First-principles data

hexagonal GeSe in P63/mmc, #194; rev-vdW-DF2; cell volume per atom: 22.9 Å³ per atom; vs experiment: GeSe (Pnma): volume 22.57 Å³/atom (diffraction)
rhombohedral Ga3InO6 in R3, #146, +0.75% uniaxial deformation along [0001]; PBEsol; cell volume per atom: 10.4 Å³ per atom
Ge5C3 in P3m1; LDA; cell volume per atom: 14.7 Å³ per atom
orthorhombic Ru2Si in Pnma, #62; PBEsol; cell volume per atom: 12.9 Å³ per atom